[r2SCAN meta-GGA] In2S3 [R-3c], (10-10) surface, 5.7 Å film: E_vac − E_CBM = 4.5 eV
[mBEEF] YAgSe2(11-20) [P-3m1], 8.0 Å film: E_vac − E_CBM = 3.7 eV
[DFT-LDA] Be2ZnSe3 [Cc], (010) surface, 11.3 Å film: E_vac − E_CBM = 3.3 eV
[HISS] Ga3P2As(010) [Cc], 17.5 Å film: E_vac − E_CBM = 3.9 eV
[HSE06+D3(BJ)] W5S7Se3 [Cm], freestanding sheet, 1 layer (remark: doubtful): E_vac − E_CBM = 3.6 eV
[DFT-LDA] Mg2CdZn2Se5(100) [Imm2], 8.2 Å film: E_vac − E_CBM = 4.2 eV
[vdW-DF3-opt2] trirutile zinc tantalate(100), 9.5 Å film: E_vac − E_CBM = 4.6 eV
[r2SCAN+rVV10] zinc-blende CdSe [F-43m], (110) surface, 8.6 Å film: E_vac − E_CBM = 4.3 eV; vs lab value: CdSe (P63mc): electron affinity 4.87 eV (photoemission ionisation energy minus band gap)